At the r2SCAN level, PtSc7Mo12O48 (P1) shows a cell volume per atom of 18.0 Å³/atom.
At the r2SCAN level, Ti5Ge4 (P21/c) (treated as non-magnetic) shows a cell volume per atom of 16.0 Å³/atom.
At the r2SCAN level, MnY3B7 (Cmcm) shows a cell volume per atom of 11.5 Å³/atom.
At the r2SCAN+rVV10 level, Zn3Cu2Ca (P6/mmm) shows a cell volume per atom of 15.8 Å³/atom.
At the r2SCAN level, fcc gallium (treated as non-magnetic) shows a cell volume per atom of 17.8 Å³/atom. In the lab, Ga (Cmcm) shows a volume of 18.63 Å³/atom (220 K, diffraction).
According to r2SCAN+rVV10, In3BiS6 (P21/m) has a cell volume per atom of 22.1 Å³/atom.
According to r2SCAN, potassium red bronze (Mo3KO9) has a cell volume per atom of 13.7 Å³/atom. Experimentally, it has a volume of 13.59 Å³/atom (diffraction).
At the r2SCAN+U level, CaMo2O4 (Pnma) shows a cell volume per atom of 11.9 Å³/atom.
At the r2SCAN level, Nb3Ca2O8 (C2/m) shows a cell volume per atom of 13.3 Å³/atom.
At the r2SCAN level, AlFe8Hf3 (R3m) shows a cell volume per atom of 14.0 Å³/atom.
At the r2SCAN level, LaMoBO6 (P21/c) shows a cell volume per atom of 12.9 Å³/atom. Experiment gives it a volume of 12.84 Å³/atom (173 K, diffraction).
At the r2SCAN+U level, Ni2BiBP2O10 (P21/m) shows a cell volume per atom of 10.8 Å³/atom. As measured, it has a volume of 10.81 Å³/atom (293 K, diffraction).